Benchmark for C18H20N2NiO4 (P-1)

Volume. Calculations give 8.44 Å³/atom with r2SCAN+rVV10. Experiment gives 8.85 Å³/atom (100 K, diffraction) and 9.30 Å³/atom (293 K, diffraction).